Calculated properties

[DFT (PBEsol)] rhombohedral BeK2P2Rb2 [R-3m, rhombohedral]: elastic Debye temperature θD = 185.2 K
[rVV10] trigonal SSe3SnTa [P3m1, trigonal]: lattice parameter a = 3.612 Å, lattice constant c = 12.60 Å, ρ_calc = 6.632 g cm⁻³, ⟨dNN⟩ = 2.674 Å
[MGGAC] monoclinic ordered Zn0.5Cd0.25Hg0.25S0.75Se0.25 [Pm, monoclinic]: calculated VBM–CBM gap = 1.6 eV
[PET-OMat-S (machine-learned potential)] orthorhombic GeHfO4 [P2_12_12, orthorhombic]: minimum optical phonon frequency ω_min at the Γ point (imaginary modes negative) = 104.0 cm^-1, average κL at room temperature = 5.410 W/m-K, directionally averaged lattice thermal conductivity at room temperature without isotope scattering = 5.441 W/m-K
[DFT (PBEsol)] Ta2VMoGa2 [P-4m2]: volume = 15 Å³ per atom
[MACE-MPA-0 (machine-learned potential)] orthorhombic ordered CsZnAs0.25P0.75 [Imm2, orthorhombic]: compression modulus = 32 GPa
[OFR2] trigonal CsS2Sc [P-3m1, trigonal]: formation energy per atom = -1.8 eV per atom
[revM11] alpha-O5V2: calculated VBM–CBM gap = 9.2 eV; vs measured: optical gap 2.47 eV (orthorhombic alpha-O5V2, powder, UV-Vis absorption)
[HSE06 hybrid DFT] tetragonal ordered FrNaTe0.75Se0.25 [I4mm, tetragonal], +3% uniaxial strain along [110]: minimum optical phonon frequency ω_min at the Γ point (imaginary modes negative) = 25.55 cm^-1
[HSE06 hybrid DFT] orthorhombic ordered MgZn0.5Cd0.5HfO4 [Imm2, orthorhombic], on the lattice of Mg2ZnCdPt2O8: calculated direct band gap = 4.948 eV
[HSE06 hybrid DFT] CaPbTe2 [P4/mmm]: formation energy per atom = -1.2 eV per atom
[rSCAN] Ti4RuPtSi4 [C2/m]: volume = 15 Å³ per atom